DFT results

Crystal & Symmetry & Functional & Bulk modulus [GPa] & expt. \\
\hline
orthorhombic V$_{3}$BO & Cmcm & DFT-PBEsol & 268 & - \\
rhombohedral ordered Ga$_{0.5}$Al$_{0.5}$As$_{0.5}$P$_{0.5}$ & R3m & DFT-r2SCAN & 81 & - \\
Ca3MgSe4 & Pm-3m & r2SCAN+rVV10 & 56 & - \\
Mn2Si3O8 & P2221 & DFT-r2SCAN & 51 & - \\
cubic AsTeCl & F$\bar{4}$3m & r2SCAN+rVV10 & 23 & - \\
GaTe3Cl4 & P1 & r2SCAN+rVV10 & 12 & - \\
tetragonal ordered Cd$_{2}$PI$_{0.5}$Br$_{0.5}$ & I$\bar{4}$2m & r2SCAN+rVV10 & 41 & - \\
stannite AZTS & - & DFT-r2SCAN & 62 & - \\
hexagonal ferric fluoride (FeF$_{3}$) & P6$_{3}$/m & r2SCAN+U & 20 & FeF3 (R-3c): bulk modulus 14 GPa (time-of-flight neutron powder diffraction to 8.28 GPa) \\
rhombohedral Rb$_{2}$BaTe$_{2}$O$_{8}$ & R$\bar{3}$m & DFT-r2SCAN & 37 & - \\
orthorhombic CaFe$_{4}$Al$_{6}$Si$_{2}$ & Immm & DFT-r2SCAN & 117 & - \\
tetragonal MnHfN$_{2}$ & I4$_{1}$/amd & DFT-r2SCAN & 194 & - \\
orthorhombic YPaIr & Pnma & DFT-r2SCAN & 101 & - \\
cubic HfMn$_{7}$Co$_{16}$Si$_{8}$ & Fm$\bar{3}$m & DFT-r2SCAN & 231 & - \\
orthorhombic YPt & Cmcm & DFT-r2SCAN & 110 & - \\
monoclinic Cs$_{2}$Ag$_{4}$CdFe$_{6}$F$_{26}$ & C2/m & DFT-r2SCAN & 44 & - \\